Compound, Symmetry, System, Functional, Remark, Electron work function [eV], observed
tetragonal BaMgAg(100) surface, P4/nmm, 11.7 Å thick film, HSE12s, -, 2.77, -
cubic ScAuAgGa(110) surface, F-43m, 6.9 Å thick film, LDA, "doubtful: the cells may differ in a second way, such as a distortion that only some of them made, so their differences needn't come from the stated change", 4.39, -
TiTaMo3, Fmm2, "(100) surface, 9.5 Å film", BEEF-vdW, -, 4.03, -
monoclinic Y6CSe5(010) surface, C2/m, 5.9 Å thick film, r2SCAN+SOC, -, 2.76, -
PdSe2, Pa-3, "(010) surface, 15.0 Å film", OFR2, -, 4.82, "PdSe2 (puckered pentagonal layered, Pbca): work function 4.88 eV (film, 20 layers, Kelvin probe force microscopy)"
hexagonal Sr2LaAg6(10-10) surface, P6/mmm, 14.2 Å thick film, HISS, -, 3.14, -
Nb2RuCo3, P63/mmc, "(10-10) surface, 12.4 Å film", HSE12, doubtful, 3.95, -
MgY2Se3, -, "(001)-cut slab, around 9 Å in thickness, indices relative to the ordered structure's axes, outermost Y exchanged for Lu", PBEsol+SOC, -, 2.50, -
cubic NbMnFeAl(110) surface, F-43m, 4.2 Å thick film, HISS, doubtful, 4.46, -
ScPdSi, -, "(11-20)-cut slab, thickness: approx. 11 Å, indexing: ordered cell", HSEsol, -, 4.26, -
MgYAu2Zn2, P-3m1, "(11-20) surface, 8.9 Å film", r2SCAN+D3(BJ), -, 4.20, -
tetragonal LaNb2Al4(100) surface, I4/mmm, 14.0 Å thick film, r²SCAN, -, 4.27, -
hexagonal ordered Hf0.5Zr0.5Pd2In(11-20) surface, P-6m2, 11.2 Å thick film, SOGGA, -, 4.35, -
Fe2Ge, -, "(10-10) film, about 11 Å thick, with Ni for the outermost Fe", r²SCAN, -, 4.70, -
hexagonal PtAs(10-10) surface, P63/mmc, 6.7 Å thick film, r²SCAN, -, 5.04, -
rhombohedral Ba4Au3(10-11) surface, R-3m, 9.4 Å thick film, r²SCAN, -, 2.47, -
tetragonal MgY2Au(110) surface, P4/mmm, 7.8 Å thick film, HISS+SOC, -, 3.62, -
tetragonal IrCo2Ni2Al5(110) surface, P4mm, 8.2 Å thick film, r2SCAN+rVV10, -, 4.97, -
B2 ZrCo, Pm-3m, "(110) surface, 13.3 Å film", PBEsol, not the ground state, 3.83, -
rhombohedral HfTeHI, R3m, "2D slab, 3L", SCAN, doubtful, 2.46, -
potassium hexachlorotechnetate(IV), -, "(111)-cut slab, around 11 angstroms thick, outermost potassium swapped out for cesium", LDA, -, 4.99, -
tetragonal BaPtGe3(100) surface, I4mm, 9.1 Å thick film, r2SCAN+SOC, -, 3.77, -
orthorhombic scandium digermanide(001) surface, Cmcm, 3.8 Å thick film, PBEsol, -, 3.84, -
AuCu3Al2, I41/amd, "(001) surface, 23.0 Å film", HSE12s, -, 4.55, -